Simulation summary

Compound  Symmetry  Method  Volume [Å³/atom]  experimental value
NaCuO  I4/mmm, no. 139  r²SCAN  14.9  volume = 15.27 Å³/atom (diffraction)
Ba2ZrTiO6  Fm-3m, no. 225  LDA  13.2  -
Sn3GePb3  Cm, no. 8  r²SCAN  36.1  -
SiC2  P-3m1, no. 164  PET-OMAD-S (machine-learned potential)  9.0  -